First-principles data

- AgSn2 [I4/mmm], neutral C interstitial, 27-atom cell, Ag-rich: DFT-LDA (remark: doubtful: it includes the strain energy of another functional's geometry) defect formation enthalpy ΔH$_f$ 3.40 eV
- NbZn2Al [P4/mmm], neutral N interstitial, 32-atom cell, from the pure elements: OFR2 (remark: doubtful: it includes the strain energy of another functional's geometry) defect formation enthalpy ΔH$_f$ 0.60 eV
- ordered Mg$_{0.2}$Cd$_{0.8}$O(100) [No. 82], 15.7 Å slab: HSE03 E$_{vac}$ − E$_{CBM}$ 5.52 eV
- CuNpCsS$_3$ [No. 63]: GGA-PBEsol unit-cell edge length a 3.924 Å, lattice constant b 15.11 Å, unit-cell parameter c 10.07 Å, ρ$_{calc}$ 5.892 g/cm³, mean nearest-neighbour distance 2.545 Å, average distance from Cs to its 13 nearest neighbors 3.709 Å [lab value: a = 3.964, b = 15.162, c = 10.203 Å (100 K, diffraction, on the paper's own axes)]
- Fe$_2$Mn$_5$(001) [No. 15], 6.2 Å slab: GGA-PBEsol (remark: doubtful) electronic density of states near the Fermi level (within about 0.2 eV) 1.302 states/eV per atom, degree of spin polarisation around E$_F$ 0.04 %, maximum local spin moment 2.994 μ_B
- Cd$_2$PbSeTe$_2$(010) [No. 8], 4.5 Å slab: GGA-PBEsol ionisation energy 5.36 eV
- ScHfIrPd [F-43m], (110) surface, 9.2 Å film: vdW-DF-C09 (remark: doubtful) electronic density of states near the Fermi level (within about 0.2 eV) 0.629 states/eV per atom
- InGeTe [R-3m], Pb substituting for In, 1 in 8: rVV10 energy of substitution 0.81 eV
- ordered Mg$_{0.25}$Cd$_{0.75}$O [No. 47]: AM05 calculated E$_{gap}$ 0.00 eV
- ordered MoS$_{0.5}$Se$_{0.5}$Te [No. 12]: evGW0@r2SCAN calculated smallest direct gap 1.562 eV
- BiY$_2$Te(11$\bar{2}$0) [No. 166], 4.4 Å slab: GGA-PBEsol work function φ 3.41 eV
- Sn$_2$V$_5$Ti [No. 115], neutral vacant vanadium site (Va$_{\mathrm{V}}$) (next to 2 Ti), 32-atom supercell, referenced to the pure elements: HSE (remark: doubtful: it includes the strain energy of another functional's geometry) defect formation enthalpy ΔH$_f$ 1.07 eV